Ca2ZrTiO6 (space group P4/mmm, no. 123)
functional: PBE
volume: 13.0 Å³/atom

Co2IrNiAs2 (space group P-62m, no. 189)
functional: PBE
volume: 13.2 Å³/atom

AgCu2Ga (space group F-43m, no. 216)
functional: PBE
volume: 14.4 Å³/atom

delafossite CuTaN2 (space group R-3m), +1.6% biaxial strain in the (10-10) plane
functional: r2SCAN
volume: 12.7 Å³/atom
expt.: unstrained CuTaN2 (R-3m): volume = 12.38 Å³/atom (293 K, diffraction)

AuSbCl2I2 (space group P3m1, no. 156), at a pressure of 3 GPa
functional: PBE+D3(BJ)
volume: 26.9 Å³/atom

GaAlN2 (space group P3m1, no. 156), +1.5% (0001) biaxial strain
functional: PBE
volume: 11.4 Å³/atom

Hf3Nb4C3N4 (space group Cm)
functional: r2SCAN
volume: 11.4 Å³/atom

TaVO5 (space group I4mm, no. 107)
functional: PET-MAD-S 1.6+D3(BJ) (machine-learned potential)
volume: 16.8 Å³/atom
expt.: TaVO5 (Pnma): volume = 16.19 Å³/atom (diffraction)